monoclinic MnTiBr$_{5}$ (C2/m), double counting: following, kelvin: 600 / PBEsol+DMFT at 600 K, paramagnetic / gap of the paramagnet by DMFT: 0.5 eV / paramagnet's largest lasting local moment along one axis by DMFT: 4.8 μB
hexagonal K$_{6}$TiTe$_{4}$ (P6$_{3}$mc) / DFT-r2SCAN / formation energy: -1.1 eV per atom
monoclinic NiCrOF$_{5}$ (Pc) / r2SCAN+U+rVV10 / computed least direct gap: 1.57 eV
orthorhombic Li$_{4}$Ge (Pnma) / DFT-r2SCAN / formation energy: -0.3 eV per atom
Sr2YAgSe4 (C2/m) / DFT-r2SCAN / formation energy: -1.9 eV per atom
β-GaSe / DD-r2SCANH with spin-orbit coupling / computed band gap: 2.2 eV; vs experiment: band gap = 2.09 eV (hexagonal)
chalcopyrite MgSiAs2 (I-42d) / DFT-HSE06 / computed band gap: 1.8 eV; vs experiment: band gap = 1.83 eV
CsCuMoSe4 (I-4) / r2SCAN+rVV10 / volume: 28 Å³ per atom
tetragonal AgBaTeF (P4/nmm) / DFT-HSE06 / computed least direct gap: 2.44 eV
rhombohedral Ni$_{3}$In$_{2}$ (R-3m) / DFT-r2SCAN / volume: 15 Å³ per atom
Na5Fe3O8 (C2/m) / r2SCAN+U / density: 3.99 g/cm³
ZrOTe (P213) / DFT-HSE06 / computed band gap: 1.9 eV
trigonal LuMnFe (P-3m1) / DFT-r2SCAN / volume: 17 Å³ per atom
orthorhombic TiAs$_{2}$ (Pnma) / DFT-r2SCAN / volume: 17 Å³ per atom
AgBiF9 (P1) / DFT-r2SCAN / formation energy: -1.4 eV per atom
tetragonal LuReOsSi$_{2}$ (I-4m2) / DFT-r2SCAN / largest atomic moment: 0.27 μB / magnetisation: 0.10 T / size of the spin polarisation at Fermi level: 3 % / lead of parallel spins over the best other order: 5.6 meV per magnetic atom
rhombohedral KPt$_{2}$S$_{3}$ (R-3m) / r2SCAN+rVV10 / computed band gap: 1.4 eV
tetragonal ScTaO$_{4}$ (I-4m2) / an optimally tuned hybrid (PBE-based, with a spin-orbit correction) / computed excess of the least direct gap over the band gap, by the optimally tuned hybrid: 0.20 eV
TiMn$_{2}$ Laves phase / DFT-PBEsol / density: 7.17 g/cm³ / states at Fermi level: 1.36 per eV per atom
tetragonal CuV$_{4}$Te$_{4}$ (I4/m) / DFT-PBEsol / magnetic moment: 0.0 μB per atom
Nb2Co3Ga (P63/mmc) / DFT-r2SCAN / formation energy: -0.2 eV per atom
LiCa4MnOs2O12 (P21/c) / r2SCAN+U / volume: 11 Å³ per atom
trigonal Sb$_{4}$As$_{2}$Te$_{3}$ (P-3m1) / r2SCAN+rVV10 / density: 6.52 g/cm³ / cohesive energy: 2.79 eV/atom / states at Fermi level: 0.026 per eV per atom
tetragonal MoTcO$_{5}$ (P4/n) / r2SCAN+U / magnetic moment: 0.0 μB per atom
double perovskite Ba2CoWO6 / DFT-HSE06 / magnetic moment: 0.0 μB per atom; vs experiment: saturation moment per atom = 0.21 μB (in a saturating field, 1.6 K, pulsed-field magnetization)
monoclinic Li$_{4}$Re$_{5}$N$_{10}$ (Cm) / DFT-r2SCAN / density: 9.85 g/cm³ / energy above competing phases: 39 meV/atom / cohesive energy: 5.37 eV/atom / states at Fermi level: 0.07 per eV per atom
hexagonal MnHg$_{2}$ (P6/mmm) / DFT-PBE / magnetic moment: 0.0 μB per atom
orthorhombic ErCr$_{2}$B$_{6}$ (Immm) / DFT-PBE / volume: 9 Å³ per atom
Tl3BiTe3 (R3m) / r2SCAN+rVV10 / bulk modulus: 20 GPa
tetragonal HfCaCs2Te4 (I-42m) / r2SCAN+rVV10 / computed band gap: 2.1 eV
cubic Cu$_{3}$Mn$_{4}$ZrO$_{12}$ (Im-3) / DFT-r2SCAN / largest atomic moment: 2.90 μB / magnetisation: 0.68 T / size of the spin polarisation at Fermi level: 100 % / lead of parallel spins over the best other order: 48 meV per magnetic atom
cubic PbMn$_{4}$Fe$_{3}$O$_{12}$ (Im-3) / DFT-r2SCAN / largest atomic moment: 3.65 μB / magnetisation: 0.00 T / size of the spin polarisation at Fermi level: 100 % / lead of parallel spins over the best other order: -87 meV per magnetic atom